Simulation summary

formula, space group, system, experimental value, functional, remark, result
Zn2SSe, P3m1, -, -, GW (G0W0 from PBE), -, theoretical minimum direct band gap 2.825 eV
HfTi2MoN4, P3m1, at 4.5 GPa, -, LDA, -, theoretical E_g 0.00 eV
cubic perovskite potassium tantalate, -, -, "a = 3.989 Å (cubic perovskite), density 7.015 g/cm³ (cubic, single crystal)", PBE, -, length of lattice vector a 4.019 angstrom; density 6.855 g/cm³; average nearest-neighbor distance 2.176 angstrom
monoclinic Ni4SiGe3, "Pm, no. 6", +1% biaxial strain in the (100) plane, -, PBE, doubtful, strain energy per atom 1.688 meV per atom
cubic Pt-Au compound PtAu3, "Pm-3m, no. 221", on the lattice of Ru3Pt, -, PBE+SOC, doubtful, N(E) within ~0.2 eV of E_F 0.385 states/eV per atom; mean magnitude of the group velocity on the Fermi surface 7.369 10⁵ m/s
indium gallium aluminum selenide (In2GaAlSe6), -, "two-dimensional (2D) nanosheet, +3% biaxial strain in its plane", -, PBEsol, -, ionization potential (IP) 5.65 eV
orthorhombic SiZr2SnO8, "Amm2, no. 38", -, -, MACE-MPA-0 (machine-learned potential), -, formation energy from the elements -2.68 eV atom⁻¹
rhombohedral chromium iron oxide (Cr3FeO6), "R3, no. 146", -2% biaxial strain in the (0001) plane, -, PBEsol, -, net magnetic moment μ 0.20 μB/atom
tetragonal NbAs (niobium arsenide), "I4_1md, no. 109", -, -, AM05, -, frequency of the lowest Γ-point optical mode (negative values denote imaginary frequencies) 145.9 cm^-1
trigonal Bi5SbSe2Te7, "P3m1, no. 156", -, -, LDA, doubtful: it includes the strain energy of another functional's geometry, formation energy from the elements -0.21 eV atom⁻¹
tetragonal PbSnO2S, "P4/mmm, no. 123", -, -, rev-vdW-DF2, doubtful, N(E) within ~0.2 eV of E_F 0.070 states/eV per atom
ZrSSe, P3m1, -, -, PBE+D3(BJ), -, cell volume per atom 23.3 Å³/atom
tetragonal Mn-Co-Pt compound Mn2Co5Pt, "P4/mmm, no. 123", -, -, LAK, -, N(E) within ~0.2 eV of E_F 0.672 states/eV per atom; DOS spin polarization near E_F -54.11 %; maximum local spin moment 3.334 Bohr magnetons
hexagonal lanthanum oxide, -, -2% uniaxial strain along [0001], "unstrained La2O3 (hexagonal, P-3m1): band gap 5.8 eV", HSE06@PBE, -, theoretical E_g 5.68 eV
monoclinic GaNbS2Se2, "P2/m, no. 10", on the lattice of GaVS2Se2, -, PBE+D3(BJ), -, N(E) within ~0.2 eV of E_F 0.312 states/eV per atom
cubic lead silicide (PbSi), "F-43m, no. 216", -, -, PET-OMAD-S (machine-learned potential), -, relative total energy (I-4m2 phase taken as zero) -50.26 meV per atom
cubic Ag-Sn compound Ag3Sn, "Pm-3m, no. 221", -, -, SevenNet-l3i5 (machine-learned potential), -, bulk elastic modulus 74 GPa
orthorhombic gallium aluminum arsenide (Ga3AlAs4), "Pmm2, no. 25", +1% uniaxial strain along [100], "Ga0.75Al0.25As (alloy, F-43m): band gap 1.81 eV (film, 300 K, direct, reflectivity)", PBEsol, -, theoretical minimum direct band gap 0.683 eV
monoclinic Ni-Cu compound NiCu5, "C2/m, no. 12", "-2.25% biaxial strain in the (001) plane, other dimensions held", -, EAM (force field), -, strain energy per atom 14.03 meV per atom; avg. in-plane stress (+ = tension) -9.069 GPa
Pt2Ni2GeSi3, Pm, -1.6% biaxial strain in the (100) plane, -, PET-OMat-S (machine-learned potential), -, strain energy per atom 3.695 meV per atom; avg. in-plane stress (+ = tension) -2.704 GPa
tetragonal Mo-Al compound MoAl2, "I4/mmm, no. 139", -, -, SevenNet-0 (machine-learned potential), -, C11 142.3 GPa; C12 92.31 GPa; C13 113.0 GPa; C33 231.7 GPa; C44 29.49 GPa
trigonal SnSeTe, "P3m1, no. 156", on the lattice of PtSeTe, -, optB88-vdW, -, N(E) within ~0.2 eV of E_F 0.426 states/eV per atom; mean magnitude of the group velocity on the Fermi surface 8.336 10⁵ m/s
rhombohedral LiZr4N4Cl4, "R-3m, no. 166", -0.75% biaxial strain in the (0001) plane, -, LDA, doubtful, N(E) within ~0.4 eV of E_F 0.161 states/eV per atom
rock-salt zirconium nitride, "Fm-3m, no. 225", -, "shear modulus 159 GPa (NaCl type), Young's modulus 510 GPa (fcc), C11 471 GPa (295 K, neutron scattering), C12 88 GPa (rock salt)", PBEsol, -, N(E) within ~0.2 eV of E_F 0.319 states/eV per atom; mean magnitude of the group velocity on the Fermi surface 10.65 10⁵ m/s; isotropic shear modulus μ (Hill approximation) 159.4 GPa; modulus of elasticity (Hill average) 400.2 GPa; C11 585.6 GPa; C12 115.5 GPa
MgCu2-type LuAl2, -, -, -, SevenNet-l3i5 (machine-learned potential), -, bulk elastic modulus 84 GPa
orthorhombic niobium tungsten oxide (Nb3WO8), "Immm, no. 71", -, -, PBEsol, -, cell volume per atom 11.5 Å³/atom
tetragonal sodium lanthanum zirconium oxide (NaLaZr2O6), "P4/mmm, no. 123", -, -, PBE, doubtful, electron band mass 0.58 m₀
orthorhombic Mn-Fe-Ni compound MnFe2Ni3, "Pmma, no. 51", +1.5% uniaxial strain along [001], -, MEAM (force field), -, strain energy per atom 1.503 meV per atom; stress along the uniaxial loading direction (positive for tension) 2.780 GPa
monoclinic cadmium zinc telluride (Cd5Zn3Te8), "Cm, no. 8", -, -, PBE, -, formation energy from the elements -0.45 eV atom⁻¹
cubic Mo-Zn compound MoZn3, "Pm-3m, no. 221", on the lattice of TiZn3, -, SevenNet-l3i5 (machine-learned potential), -, isotropic shear modulus μ (Hill approximation) 29.92 GPa; modulus of elasticity (Hill average) 82.93 GPa; C11 134.7 GPa; C12 114.5 GPa; C44 59.50 GPa; Poisson's ratio ν_H in the Hill approximation 0.386
zinc-blende HgSe, F-43m, -, "highest zone-centre phonon 133 cm⁻¹ (90 K, Raman scattering)", PBEsol, without LO-TO splitting, ω_max(Γ) 126 cm^-1
beta-copper pyrophosphate, -, at 12 GPa, -, PBEsol, doubtful, DOS spin polarization near E_F -54.54 %